{"formula": "Ga2Te2Se", "sg": "Cc", "xc": "r2SCAN+rVV10", "calculated minimum direct band gap with spin-orbit coupling [eV]": 0.66, "experiment": "Ga2Te2Se (defect zincblende with ordered vacancy planes, F-43m): band gap 1.22 eV (optical transmission and reflectance)"}
{"formula": "C26H32Cl4N4O2Pt", "sg": "P-1", "xc": "r2SCAN+rVV10", "calculated minimum direct band gap with spin-orbit coupling [eV]": 1.89}
{"formula": "NaBaInTe3", "sg": "P21/m", "xc": "r2SCAN+rVV10", "calculated minimum direct band gap with spin-orbit coupling [eV]": 1.00}
{"formula": "SrIBr", "sg": "C2/m", "xc": "r2SCAN+rVV10", "calculated minimum direct band gap with spin-orbit coupling [eV]": 4.40, "experiment": "SrIBr (Pnma): optical gap 5.7 eV (78 K)"}
{"formula": "Rb2NiWS4", "sg": "Fddd", "xc": "r2SCAN+rVV10", "calculated minimum direct band gap with spin-orbit coupling [eV]": 1.04}
{"formula": "Tl2AgBiBr6", "sg": "P2_1/c", "xc": "r2SCAN+rVV10", "calculated minimum direct band gap with spin-orbit coupling [eV]": 1.72}
{"formula": "Rh2Sn3S3", "sg": "R-3", "xc": "DFT-r2SCAN", "calculated minimum direct band gap with spin-orbit coupling [eV]": 0.73}
{"formula": "C5H14Cl2N2O3Pt", "sg": "P-1", "xc": "r2SCAN+rVV10", "calculated minimum direct band gap with spin-orbit coupling [eV]": 2.59}
{"formula": "La5C2I9", "sg": "P-1", "xc": "r2SCAN+rVV10", "calculated minimum direct band gap with spin-orbit coupling [eV]": 1.54}
{"formula": "Hg7SnP4Br6", "sg": "P2_13", "xc": "r2SCAN+rVV10", "calculated minimum direct band gap with spin-orbit coupling [eV]": 2.17}